Computed values

Calculations on Cu1 H3 Sr1 (space group Cmc21) (at 10 GPa) with DFT (PBEsol) yield a static dielectric constant of 11.7.
Calculations on Li1 S1 Sc1 Se1 (space group Cc) with DFT (PBEsol) yield a static dielectric constant of 7.9.
Calculations on ordered Al1.5In0.5S3 (space group R3) with DFT (PBEsol) yield a static dielectric constant of 16.5.
Calculations on O6 Pb1 Sc2 Sn1 (space group R3) with r2SCAN meta-GGA yield a static dielectric constant of 22.0.
With DFT (PBEsol), we obtain for SrO (space group P63/mmc) (started as wurtzite) a static dielectric constant of 10.3. Experimentally, SrO (cubic, Fm-3m) has a static permittivity of 13.3.
Calculations on Ag3SF (space group R3) with DFT (PBEsol) (remark: doubtful) yield a static dielectric constant of 14.0.
Calculations on rutile germanium(IV) oxide (space group P42/mnm) with DFT (PBEsol) yield a static dielectric constant of 14.1. When it is measured, the static permittivity is 14.5 (single crystal, in the basal plane, infrared reflectance).
With DFT (PBEsol), we obtain for Bi1 Cd1 Cl1 O2 (space group P21/m) a static dielectric constant of 16.3.
With DFT (PBEsol), we obtain for Be1 S1 Se1 Te1 Zn2 (space group C2) a static dielectric constant of 10.1.
With r2SCAN+D3(BJ), we obtain for barium metaniobate (space group C2/m) a static dielectric constant of 16.0. Measurements on BaNb2O6 (orthorhombic) find a static permittivity of 30 (ceramic, at microwave frequencies).
Calculations on rock-salt barium monotelluride with r2SCAN meta-GGA yield a static dielectric constant of 11.7.
Calculations on Cd2 Mg2 S1 Se3 (space group Pmm2) with r2SCAN meta-GGA yield a static dielectric constant of 31.3.